DFT results

* InB<sub>3</sub>As<sub>4</sub> [P-43m]: CHGNet 0.3.0 (machine-learned potential) mean atomic volume 17.3 Å3/atom
* KBiHf<sub>2</sub>O<sub>6</sub> [Pmm2]: GGA-PBE (remark: doubtful) harmonic mean of the directional hole effective masses 1.732 m_e
* Nb<sub>2</sub>CoGaS<sub>2</sub> [Pm]: GGA-PBE ΔE<sub>f</sub> -0.63 eV/atom
* Hf4AlN3 [P63/mmc]: GGA-PBEsol computed band gap E<sub>g</sub> 0.00 eV
* Hf<sub>2</sub>ZrTiSe<sub>8</sub> [I-42m]: SevenNet-0 (machine-learned potential) mean atomic volume 23.3 Å3/atom
* TaW [Cmmm], +1% axial strain in the [010] direction: EAM (force field) mean atomic volume 16.8 Å3/atom
* CoNi<sub>3</sub>Cu<sub>8</sub> [Pm-3m]: SevenNet-l3i5 (machine-learned potential) (remark: without LO-TO splitting) top zone-centre optical mode 263 1/cm
* Cd<sub>2</sub>ZnTe<sub>3</sub> [Imm2]: GGA-PBE effective mass of electrons 0.06 m_e
* Si3Ge2Sn [P3m1], +1% uniaxial strain along [1-100]: GGA-PBE DOS within ~0.2 eV of E<sub>F</sub> 0.065 states/eV per atom, elastic strain energy 0.705 meV per atom, uniaxial stress (tension positive) 1.051 GPa
* YPdZnAl [F-43m]: GGA-PBE bulk modulus B 93 GPa
* rock-salt CrN [Fm-3m]: LAK (remark: not the ground state) mean atomic volume 9.5 Å3/atom; vs measured: volume 8.92 Å³/atom (diffraction)
* Ti<sub>3</sub>VO<sub>6</sub> [R3], under uniaxial strain of +2.25% in the [11-20] direction, other dimensions fixed: GGA-PBEsol highest spin magnetic moment among all atomic sites 1.636 Bohr magnetons, elastic strain energy 4.864 meV per atom, uniaxial stress (tension positive) 7.308 GPa
* cubic strontium titanate [Pm-3m]: GW (G0W0@PBE) computed band gap E<sub>g</sub> 3.19 eV; vs measured: band gap 3.2 eV (powder, photoelectrochemical photocurrent spectrum)
* WHfS2Te2 [P-6m2], -2% biaxial strain in the (0001) plane: revPBE DOS within ~0.2 eV of E<sub>F</sub> 0.559 states/eV per atom
* Hg<sub>5</sub>S<sub>2</sub>Se<sub>2</sub>Te [I-4m2]: SCAN (remark: doubtful: it includes the strain energy of another functional's geometry) ΔE<sub>f</sub> -0.16 eV/atom
* Ru<sub>4</sub>Pt [I4/mmm]: GGA-PBE product of resistivity and electron mean free path along the c direction 11.60 10⁻¹⁶ Ω m²
* Pb<sub>2</sub>ZrHfO<sub>6</sub> [R3m], +1.6% axial strain in the [0001] direction: PET-OMAD-S (machine-learned potential) elastic strain energy 1.657 meV per atom, uniaxial stress (tension positive) 2.320 GPa
* Cd5Hg3Te8 [Cm]: PBE+D3 (remark: doubtful: the gap is so narrow that the bands may be inverted) harmonic mean of the directional hole effective masses 0.078 m_e
* Ag2NiSn [F-43m], on the lattice of Cu2NiSn: r²SCAN net magnetic moment μ 0.00 μB per atom
* Cd<sub>2</sub>HgTe<sub>3</sub> [I-4m2]: vdW-DF2 Hill-averaged shear modulus G<sub>H</sub> 9.13 GPa, VRH Young's modulus 24.92 GPa, elastic stiffness coefficient c<sub>11</sub> 46.55 GPa, elastic stiffness coefficient c<sub>12</sub> 18.38 GPa, elastic stiffness coefficient c<sub>13</sub> 27.48 GPa, elastic stiffness coefficient c<sub>33</sub> 36.92 GPa
* ordered Ga<sub>0.75</sub>Al<sub>0.25</sub>As [Pm], (001) in-plane biaxial strain of +1%: GGA-PBEsol lattice parameter a 7.009 Å, lattice parameter b 4.055 Å, c-axis lattice parameter 13.15 Å, ρ 4.761 g/cm³, average nearest-neighbour interatomic distance 2.473 Å, minimum first-shell distance around Ga 2.473 Å
* CuAuO<sub>2</sub> [R-3m]: r²SCAN mean atomic volume 14.2 Å3/atom
* Al<sub>4</sub>PAs<sub>2</sub>Sb [Pmm2], +1.6% axial strain in the [100] direction: GGA-PBEsol (remark: doubtful) static dielectric constant κ 12.2
* Ga<sub>2</sub>Al<sub>4</sub>SbAs<sub>5</sub> [P3m1]: GGA-PBEsol bulk modulus B 66 GPa